First-principles data

BiScSe [P4/nmm] by r²SCAN => G 33 GPa, tensile modulus 82 GPa
CrTi₂Se₄ [C2/m] by r²SCAN => E_form -1.19 eV/atom
KDyCu₆O₈ [Pm-3] by r²SCAN+U (remark: 4f moments left out) => maximum local magnetic moment 0.59 Bohr magnetons, saturation magnetic polarisation J_s 0.00 T, energy by which FM order is favored over the best competing order -67 meV per magnetic atom
LaBO₃ (lanthanum borate) [Pnma] by r²SCAN's bands fitted to HSE06's (with spin-orbit coupling) => band gap used in the calculation (HSE06 with spin-orbit coupling) 6.67 eV
Ba₃Fe₂O₆ [I4/mmm] by r²SCAN+U => net magnetic moment μ 0.00 μB/atom
NiZnAl₄ [I4/mcm] by r²SCAN => E_form -0.25 eV/atom
V₅Ga₂C₃ [R-3m] by anisotropic Eliashberg theory in r²SCAN => anisotropic Eliashberg T_c (r2SCAN, with any spin-orbit correction) 0.0 K
Nb₄V₂Si₅ [Ibam] by isotropic Eliashberg theory in PBEsol => superconducting T_c within the isotropic approximation to Eliashberg theory 2.9 K
NaBiO₃ (sodium bismuthate) [Pnma] by r²SCAN, averaged at 300 K, over all directions => avg. m_h* 5.16 m0
Bi₂SiO₅ (bismuth metasilicate) [C2/c] by HSE06 => mean atomic volume 14.0 Å^3/atom
Ca₄Ni₂RuC₅ [C2/m], (100) surface plane by r²SCAN => E_surf 1.07 J m⁻²
Cr₅SiB₂ [I4/mcm] by PBEsol => theoretical density 6.54 g/cm³, decomposition energy (negative if stable) 58 meV per atom, DOS(E_F) 0.98 per eV per atom
ordered In₀.₅Al₀.₅Sb [P-4m2] by r²SCAN+rVV10 => bulk modulus B 52 GPa
Y₃Hf₂N₄ [C2/m] by Ziman's formula (on r²SCAN's electron-phonon coupling, with PBEsol's spin-orbit correction) => relative increase in electron-phonon resistivity with temperature at 300 K in r²SCAN (spin-orbit correction included, if any) 0.422 % per K
Mo2CrIr5 [Amm2] by r²SCAN => maximum local magnetic moment 2.17 Bohr magnetons, saturation magnetic polarisation J_s 0.00 T, magnitude of the spin polarisation of the Fermi-level density of states 0.00 %, energy by which FM order is favored over the best competing order -85 meV per magnetic atom
Hf2AlN MAX phase [P63/mmc] by r²SCAN+rVV10 => mean atomic volume 15.5 Å^3/atom
Nd₃CuO [Cmcm] by r²SCAN => energy width of the hyperbolic regime 0.00 eV, chroma √(a*² + b*²) 18, L* value 80, CIELAB a* -7, CIELAB yellow-blue coordinate b* 17, minimum ħω_p over polarizations 2.74 eV
Ca₄ZnO₅ [C2/m] by r²SCAN => theoretical density 3.94 g/cm³, decomposition energy (negative if stable) 62 meV per atom, cohesive energy (E_coh) 5.23 eV/atom
La₂Pd₁₅Ag₂ [R-3m] by PBEsol => smallest principal value of the phonon-limited resistivity tensor at 300 K 57.36 μΩ cm, maximum-to-minimum directional resistivity ratio 1.32, ρ_ph(77 K) from Ziman's resistivity formula 12.64 μΩ cm, phonon-limited temperature coefficient of resistivity α (300 K) 0.347 % per K, Drude relaxation time at 300 K 8.9 fs, PBEsol plasma energy 2.97 eV
HgGaSbTe [R3m], element: Hg by r²SCAN, harmonic => RMS displacement of Hg along one axis at 298 K (r2SCAN) 0.183 Å
MgSb₂Te₄ [R-3m], temperature: 900, bands: hse06, doping: 20 by Boltzmann transport at a constant relaxation time (r²SCAN's bands fitted to HSE06's, with spin-orbit coupling) => constant-relaxation-time thermoelectric power for 10²⁰ electrons/cm³ at 900 K -247 uV/K, transport effective mass of electrons for n = 10²⁰ cm⁻³ at 900 K 0.39 m0, n-type Fermi surface complexity factor N_v*K* at 10²⁰ cm⁻³ and 900 K 4.2, maximum n-type power factor at 900 K (τ = 10 fs) 84.9 μW/(cm K²), maximum n-type power factor along the best axis at 900 K (τ = 10 fs) 88.1 μW/(cm K²), n-type power factor anisotropy at 900 K (best-axis peak over worst-axis value at the same doping) 1.0
ScPdZn [Cmcm] by PBEsol => smallest principal value of the phonon-limited resistivity tensor at 300 K 11.88 μΩ cm, maximum-to-minimum directional resistivity ratio 1.95, ρ_ph(77 K) from Ziman's resistivity formula 2.83 μΩ cm, phonon-limited temperature coefficient of resistivity α (300 K) 0.359 % per K, Drude relaxation time at 300 K 12.7 fs, PBEsol plasma energy 4.72 eV
CoAs₂O₆ [P-31m] by r²SCAN+U => E_form -1.44 eV/atom
tetragonal TlInTe2 [I4/mcm], temperature: 300 by PBEsol => lattice thermal conductivity along the most conductive direction at 300 K from the Boltzmann transport equation with PBEsol 0.84 W/(m·K), PBEsol-BTE mean phonon thermal conductivity at 300 K neglecting phonon-isotope scattering 0.46 W/(m·K), relative contribution of four-phonon processes to the scattering of heat-carrying modes at 300 K, from the Boltzmann transport equation with the PBEsol functional 28.0 %, Λ_50 (PBEsol phonon BTE, 300 K) 3.3 nm, κ_L along a at 300 K (PBEsol, phonon BTE) 0.27 W/(m·K), κ_L along b at 300 K (BTE, PBEsol) 0.27 W/(m·K) [experiment: thermal conductivity 0.5 W/(m K) (295 K)]